Computed values

Calculations on C15 ZrFe2 in Fd-3m with r2SCAN yield a volume per atom of 15 A^3/atom. Experimentally, it has a volume of 14.83 Å³/atom (diffraction). With r2SCAN, we obtain for Ca3Ni8Rh in R-3m, #166 a volume per atom of 15 A^3/atom. Calculations on AuPb2 in P63mc with r²SCAN+rVV10 yield a volume per atom of 27 A^3/atom. When AuPb2 (I4/mcm) is measured, the volume is 25.13 Å³/atom (diffraction). With r2SCAN, we obtain for Co3B in Pnma, #62 a volume per atom of 9 A^3/atom. As measured, Co3B (Pnma) has a volume of 9.54 Å³/atom (diffraction). With r²SCAN+rVV10, we obtain for CuI in P-43m, #215 a volume per atom of 26 A^3/atom. Measurements on CuI (F-43m) find a volume of 29.08 Å³/atom (diffraction). With r2SCAN, we obtain for zinc-blende AgI a volume per atom of 36 A^3/atom. In experiments on AgI (F-43m), the volume is 34.31 Å³/atom (diffraction). Calculations on Ac3Mg3Ni2Zn in P-62m, #189 with r2SCAN yield a volume per atom of 25 A^3/atom. With PBE, we obtain for BaAuGe in P63/mmc, #194 a volume per atom of 29 A^3/atom. Calculations on KLiO in Cmce, #64 with r2SCAN yield a volume per atom of 15 A^3/atom. With r²SCAN+rVV10, we obtain for Sr3Sc2O5Cl2 in I4/mmm, #139 a volume per atom of 16 A^3/atom. Calculations on Tl2SnCl6 in Fm-3m, #225 with r²SCAN+rVV10 yield a volume per atom of 27 A^3/atom. Measurements on Tl2SnCl6 (Fm-3m) find a volume of 27.53 Å³/atom (diffraction). With PBE, we obtain for cubic Laves phase LaOs2 a volume per atom of 19 A^3/atom. When it is measured, the volume is 19.29 Å³/atom (diffraction).